Q: What does r²SCAN+D4 give for NbS2Br2 in C2/m?
A: The volume is 24.8 Å³ per atom.

Task: estimate the r²SCAN+rVV10 result for TlZnMoO4(OH) in Pnma.
Answer: volume 13.3 Å³ per atom

Task: estimate the r²SCAN+rVV10 result for NaGeClF2 in P21/m.
Answer: volume 18.3 Å³ per atom

Q: What does r²SCAN give for Pt3Ga2Al3Si in Imm2?
A: The volume is 16.9 Å³ per atom.

Q: What does r²SCAN give for CaYAu2 in Fm-3m?
A: The volume is 23.0 Å³ per atom.

Task: estimate the r²SCAN result for sphalerite (ZnS).
Answer: volume 19.6 Å³ per atom
When it is measured, the volume is 19.78 Å³/atom (diffraction).

Q: What does HSE06 give for calcite LuBO3 in R-3c?
A: The volume is 11.4 Å³ per atom.
Measurements on it find a volume of 11.31 Å³/atom (diffraction).

Q: What does r²SCAN+rVV10 give for Lu5PtTe4 in I4/m?
A: The volume is 27.1 Å³ per atom.

Task: estimate the r²SCAN result for MgCd in Pm-3m.
Answer: volume 20.9 Å³ per atom
As measured, MgCd (Pmma) has a volume of 21.31 Å³/atom (diffraction).

Q: What does r²SCAN give for NaSrBi in P63/mmc?
A: The volume is 33.6 Å³ per atom.

Task: estimate the r²SCAN result for Li2AgCl3 in P-3m1.
Answer: volume 18.4 Å³ per atom

Q: What does r²SCAN give for Sc2Ir3AgCd2 in P4/mmm?
A: The volume is 17.1 Å³ per atom.

Q: What does r²SCAN+U give for Ga2MoO6 in P321?
A: The volume is 10.2 Å³ per atom.

Task: estimate the r²SCAN result for Hf2NbSb in I-4.
Answer: volume 21.2 Å³ per atom

Q: What does r²SCAN give for Au3NbSe4 in P-43m?
A: The volume is 27.9 Å³ per atom.

Task: estimate the r²SCAN+rVV10 result for PdBr2F in Immm.
Answer: volume 23.7 Å³ per atom

Q: What does r²SCAN+rVV10 give for CsHg2ScCl6 in C2/m?
A: The volume is 26.9 Å³ per atom.

Q: What does r²SCAN give for SrNbVO6 in Cm?
A: The volume is 13.8 Å³ per atom.

Q: What does HSE06+D3 give for AlGeSe in P2/m?
A: The volume is 23.8 Å³ per atom.

Task: estimate the r²SCAN result for CrPSe3 in C2/m.
Answer: volume 24.0 Å³ per atom

Q: What does r²SCAN+D4 give for HgNbO3 in C2/m?
A: The volume is 17.3 Å³ per atom.

Q: What does r²SCAN give for CsZnAlS3 in Amm2?
A: The volume is 24.9 Å³ per atom.

Q: What does r²SCAN give for ThCl4 in I41/amd?
A: The volume is 27.7 Å³ per atom.
Measurements on it find a volume of 26.88 Å³/atom (diffraction).

Task: estimate the HSE06 result for ZnIn2GeO6 in R3.
Answer: volume 11.1 Å³ per atom

Task: estimate the r²SCAN+D4 result for Hg3Sb2F12 in P-1.
Answer: volume 18.6 Å³ per atom

Task: estimate the r²SCAN+rVV10 result for Tl2ZnI4 in I-42m.
Answer: volume 37.0 Å³ per atom
In experiments on Tl2ZnI4 (P21), the volume is 38.66 Å³/atom (diffraction).

Task: estimate the r²SCAN result for W9Al2Si in P-3c1.
Answer: volume 15.2 Å³ per atom

Task: estimate the r²SCAN result for Pd5H4 in I4/m.
Answer: volume 9.4 Å³ per atom

Q: What does r²SCAN+rVV10 give for AgCuSe in P4/nmm?
A: The volume is 17.2 Å³ per atom.
When AgCuSe (Pmmn) is measured, the volume is 17.57 Å³/atom (diffraction).

Task: estimate the r²SCAN+rVV10 result for Lu6PtCl10 in P-1.
Answer: volume 26.0 Å³ per atom

Q: What does r²SCAN+rVV10 give for In2MoS2 in R3m?
A: The volume is 21.7 Å³ per atom.

Task: estimate the r²SCAN+rVV10 result for KSrCu2P2 in P-3m1.
Answer: volume 21.4 Å³ per atom